Q: What does DFT (PBEsol) give for GaS (Fm-3m) (on the lattice of GaSe)?
A: The DOS within ~0.2 eV of EF is 0.490 states/eV per atom, the average Fermi velocity is 7.675 10⁵ m/s, the C11 is 29.09 GPa, the C12 is 46.90 GPa and the C44 is 26.01 GPa.

Task: estimate the r2SCAN meta-GGA result for ordered VMn2Ge0.5Si0.5 (P4/mmm).
Answer: average volume per atom 11 Å^3/atom

Q: What does rMGGAC give for Ga2Al4P3Sb3 (P-4m2) (-2.4% biaxial strain in the (001) plane)?
A: The computed band gap Eg is 1.1 eV.

Task: estimate the HSE06 hybrid DFT result for BaCdZn2 (R3m) (remark: without LO-TO splitting).
Answer: maximum zone-center phonon frequency (no LO-TO splitting) 152 cm-1

Q: What does HSE06 hybrid DFT give for BaSrIrMg (R3m) (+2.4% biaxial strain in the (0001) plane)?
A: The DOS within ~0.2 eV of EF is 0.661 states/eV per atom and the average Fermi velocity is 4.235 10⁵ m/s.

Q: What does r2SCAN meta-GGA give for C40 TiSi2 (P6222) (at 1.5 GPa)?
A: The computed band gap Eg is 0.0 eV.
As measured, TiSi2 (ε) at ambient pressure has a band gap of 0 eV (metallic, no gap).

Q: What does r2SCAN+D3(BJ) give for Mo2SSeTe2 (R3m)?
A: The direction-averaged hole mass mh (harmonic mean) is 1.063 m_e.

Task: estimate the DFT (PBEsol) result for Mo2Co5Ir (Amm2).
Answer: total magnetic moment per atom 0.2 Bohr magnetons per atom

Q: What does r2SCAN+rVV10 give for SrPbZn2O2S2 (P3m1) (remark: doubtful)?
A: The direction-averaged hole mass mh (harmonic mean) is 1.425 m_e.

Q: What does DFT (PBEsol) give for MoMn3Pd12 (P4/mmm) (at 1.5 GPa)?
A: The unit-cell parameter a is 3.855 Å, the lattice parameter c is 15.42 Å, the theoretical density is 11.15 g/cm³, the mean nearest-neighbor separation is 2.702 Å, the minimum first-shell distance around Mo is 2.705 Å and the distance from Mo to its farthest first-shell neighbor is 2.726 Å.

Task: estimate the PET-OMat-S (machine-learned potential) result for Mg3AlN3 (P63/mmc).
Answer: minimum optical phonon frequency ω_min at the Γ point (imaginary modes negative) -147.8 cm-1

Q: What does r2SCAN meta-GGA give for CrBrI2 (Cmcm) (remark: not the ground state; doubtful: it includes the strain energy of another functional's geometry)?
A: The energy difference ΔE with respect to the Ama2 phase is -4.15 meV per atom.

Task: estimate the r2SCAN meta-GGA result for PbZnTe2 (R-3m) (at 1.5 GPa).
Answer: computed band gap Eg 0.0 eV

Task: estimate the PET-OMat-S (machine-learned potential) result for Ag2Ni5 (I4/mmm) (remark: without LO-TO splitting).
Answer: maximum zone-center phonon frequency (no LO-TO splitting) 262 cm-1

Task: estimate the MS1 result for Al2GeSe (I-42d) (-2.4% biaxial strain in the (001) plane).
Answer: average volume per atom 23 Å^3/atom

Task: estimate the rVV10 result for C10H8I2N2Pd (C2/c).
Answer: average volume per atom 13 Å^3/atom
Measurements on it find a volume of 13.17 Å³/atom (293 K, diffraction).

Q: What does DFT (PBEsol) give for LiCu2F6 (P321)?
A: The total magnetic moment per atom is 0.1 Bohr magnetons per atom.

Q: What does PET-OMAD-S (machine-learned potential) give for ScSn2N3 (P-3m1)?
A: The E_f is -0.3 eV/atom.

Task: estimate the r2SCAN+D3(BJ) result for C8H10ClN3O (P-1) (at 1.5 GPa).
Answer: unit-cell parameter a 6.803 Å, lattice parameter b 8.122 Å, lattice parameter c 8.388 Å, theoretical density 1.586 g/cm³, mean nearest-neighbor separation 1.135 Å and minimum first-shell distance around N 1.022 Å

Task: estimate the HSE06 hybrid DFT result for NbAl5 (R32).
Answer: DOS within ~0.2 eV of EF 0.177 states/eV per atom, G_VRH 89.89 GPa, Young's modulus (Voigt–Reuss–Hill average) 212.8 GPa, C11 201.8 GPa, C12 48.16 GPa and C13 60.02 GPa

Task: estimate the vdW-DF-cx result for TaMnSe5 (P21/m) (spins ferromagnetic).
Answer: DOS within ~0.4 eV of EF 0.336 states/eV per atom, spin polarisation of the electronic states near the Fermi level 42.26 % and largest single-site spin moment (m_max) 3.486 Bohr magnetons

Q: What does DFT (PBEsol) give for CdPbSeTe (P4/nmm) (at 1 GPa)?
A: The average volume per atom is 28 Å^3/atom.

Task: estimate the HSE06+D3 result for Ti2I5Br (Amm2) (+3% biaxial strain in the (001) plane, other dimensions held).
Answer: computed min. direct gap 1.617 eV and mean in-plane normal stress in the tension-positive convention 0.992 GPa

Task: estimate the HSE06 hybrid DFT result for MgLa2Zn3 (P4/mmm) (+1.5% shear strain between [110] and [001]).
Answer: computed band gap Eg 0.0 eV